Calculated properties

Q: What does r²SCAN+rVV10 give for Ir$_4$Cd$_2$B$_3$ (space group Amm2, orthorhombic)?
A: The V/N is 13.2 Å³ per atom.

Task: estimate the r2SCAN result for Ba2SrTeO6 (space group C2/m).
Answer: V/N 15.9 Å³ per atom

Task: estimate the r2SCAN result for CaPd$_2$Si$_2$ (space group I4/mmm, tetragonal).
Answer: V/N 17.4 Å³ per atom

Q: What does PBE give for Ca$_2$La$_7$In$_3$N$_3$ (space group Cmmm, orthorhombic)?
A: The V/N is 26.7 Å³ per atom.

Q: What does r²SCAN+rVV10 give for CaBiHgO3 (space group P-3m1)?
A: The V/N is 17.3 Å³ per atom.

Task: estimate the r2SCAN result for CdZrMo$_2$S$_6$ (space group P6$_3$/m, hexagonal).
Answer: V/N 20.1 Å³ per atom

Q: What does r2SCAN give for IrPt$_3$Al$_4$ (space group R3, rhombohedral) (spin-paired calculation)?
A: The V/N is 14.4 Å³ per atom.

Task: estimate the PBE result for PdCu$_5$ (space group F$\bar{4}$3m, cubic).
Answer: V/N 12.9 Å³ per atom

Q: What does r2SCAN give for Hf$_2$Tl$_2$S (space group P$\bar{3}$m1, trigonal)?
A: The V/N is 21.8 Å³ per atom.

Q: What does r2SCAN give for Ir$_2$BeSi (space group Fm$\bar{3}$m, cubic)?
A: The V/N is 11.8 Å³ per atom.

Q: What does r2SCAN give for Hf$_8$Ni$_9$Sn$_8$ (space group F$\bar{4}$3m, cubic)?
A: The V/N is 18.1 Å³ per atom.

Q: What does PBEsol give for SiB$_2$O$_5$ (space group P$\bar{4}$2$_1$m, tetragonal)?
A: The V/N is 17.1 Å³ per atom.

Task: estimate the r²SCAN+rVV10 result for Cs$_3$Ta$_6$Sn$_2$Sb$_8$ (space group R$\bar{3}$m, rhombohedral).
Answer: V/N 29.8 Å³ per atom

Q: What does r2SCAN give for UHf$_2$Hg$_2$ (space group I4/mmm, tetragonal)?
A: The V/N is 22.3 Å³ per atom.

Q: What does PBE give for V$_3$Pt (space group P4/mmm, tetragonal)?
A: The V/N is 13.9 Å³ per atom.
Experimentally, V3Pt (Pm-3n) has a volume of 13.95 Å³/atom (diffraction).

Task: estimate the r2SCAN result for Na$_2$SnTeO$_6$ (space group P$\bar{3}$1c, trigonal).
Answer: V/N 13.2 Å³ per atom
When Na2SnTeO6 (P21/c) is measured, the volume is 11.35 Å³/atom (diffraction).

Task: estimate the r2SCAN result for NpAl$_2$ (space group Fd$\bar{3}$m, cubic).
Answer: V/N 20.2 Å³ per atom

Task: estimate the r2SCAN result for LuPd$_2$Si$_2$ (space group I4/mmm, tetragonal).
Answer: V/N 16.6 Å³ per atom

Task: estimate the r²SCAN+rVV10 result for RaSeS (space group P4/mmm).
Answer: V/N 32.0 Å³ per atom

Task: estimate the HSE06+D3 result for bütschliite K$_2$Ca(CO$_3$)$_2$.
Answer: V/N 13.4 Å³ per atom
When it is measured, the volume is 13.80 Å³/atom (diffraction).

Q: What does r²SCAN+rVV10 give for tetragonal CsPb$_2$Br$_5$?
A: The V/N is 33.5 Å³ per atom.

Task: estimate the r2SCAN result for Nd6Cu2Al10H (space group P-6) (no spin).
Answer: V/N 20.9 Å³ per atom

Q: What does r²SCAN+rVV10 give for Tl$_2$PtI$_6$ (space group P2$_1$/c, monoclinic)?
A: The V/N is 36.0 Å³ per atom.

Task: estimate the r2SCAN result for Nb4NiP (space group P4/mcc).
Answer: V/N 15.6 Å³ per atom